First-principles data

InB3N4 (P-43m) (at 3 gigapascals) was studied in GGA-PBEsol (remark: without LO-TO splitting), where its top optical phonon equals 1005 cm⁻¹.
YInGa (P3m1) was studied in GGA-PBEsol, where its lowest optical phonon at the zone centre (negative if imaginary) equals 45.63 cm⁻¹.
BaMgHg2Al2 (P-3m1) was studied in r²SCAN, where its density equals 6.838 g/cm³, its mean distance to the nearest neighbour equals 2.902 Å, its lattice constant a equals 4.625 Å, its lattice constant c equals 8.084 Å and its mean distance from the Hg site to its 7 nearest neighbours equals 2.913 Å.
L10 FePt (P4/mmm) (at 6 gigapascals) was studied in DFT-LDA (remark: without LO-TO splitting), where its top optical phonon equals 253 cm⁻¹.
NiSn2 (Fm-3m) was studied in PBEsol+DMFT, where its largest lasting moment of a d shell in the paramagnet equals 0.049 μB, its largest instantaneous moment of a d shell equals 0.954 μB and its mass enhancement of the quasiparticles equals 1.132.
Within GGA-PBEsol, Ba2Ag3Ga (Pmm2) is found to have a volume of 27.9 Å³ per atom.
Within WC, Cs2Sn2Cl5I (Amm2) is found to have a computed smallest direct gap of 1.305 eV.
Within PET-OMat-S (machine-learned potential), Ta2Mo2CN (Imm2) is found to have a bulk modulus of 224 GPa.
Within HSE, Cs2PdS2 (Immm) is found to have a volume of 29.4 Å³ per atom.
Within HSE, AsTe2 (P-3m1) is found to have a volume of 27.3 Å³ per atom.
NbWGe2Si2 (P4mm) was studied in revTPSS, where its volume equals 14.6 Å³ per atom.
Within optB88-vdW, YRhAuIn (Pmmm) is found to have an energy of formation of -0.61 eV per atom.
Within r²SCAN, BaSrIrNiO6 (F-43m) (remark: without LO-TO splitting) is found to have a top optical phonon of 736 cm⁻¹.
Within GGA-PBEsol, NaBi2TaO6 (R3) (+3% biaxial strain in the (10-10) plane) is found to have an energy relative to the unstrained cell of 6.295 meV/atom and a mean in-plane stress, positive in tension of 2.276 GPa.
As measured, SrSO4 (Pnma) has a formation enthalpy of -1453.1 kJ/mol (298 K). SrSO4 (I4_1/amd) was studied in GGA-PBEsol, where its energy of formation equals -2.33 eV per atom.
Within HSE, Ca2Zn3O5 (R-3m) is found to have a computed smallest direct gap of 3.862 eV.
Sc2AsPSe8 (P1) was studied in rVV10, where its shear modulus (Hill average) equals 15.43 GPa, its Young's modulus (Hill average) equals 39.86 GPa and its Poisson's ratio (Hill average) equals 0.292.
Experimentally, BaSe3 (P-421m) has a volume of 28.15 Å³/atom (diffraction). BaSe3 (Cmcm) was studied in rev-vdW-DF2, where its volume equals 34.0 Å³ per atom.
Within GGA-PBEsol, Al8NP7 (P-4m2) is found to have a hole mass (harmonic mean over directions) of 0.491 m_e, a shear modulus (Hill average) of 49.69 GPa, a Young's modulus (Hill average) of 126.8 GPa, an elastic constant C11 of 173.2 GPa and an elastic constant C12 of 38.83 GPa.
Ti3Mn (Immm) was studied in DFT-LDA, where its volume equals 14.2 Å³ per atom.
Within HSE, CsHS (I4mm) is found to have a computed smallest direct gap of 3.968 eV.
NaScGeBr3Cl3 (P1) was studied in MVS, where its hole mass (harmonic mean over directions) equals 1.445 m_e.
Co2NiAl3 (C2/m) ((001) in-plane biaxial strain of -3%) was studied in PET-OMat-S (machine-learned potential), where its lowest optical phonon at the zone centre (negative if imaginary) equals 160.3 cm⁻¹.
Within DFT-LDA, cubic antiperovskite Ca3GeO (Pm-3m) is found to have a lowest optical phonon at the zone centre (negative if imaginary) of 107.0 cm⁻¹.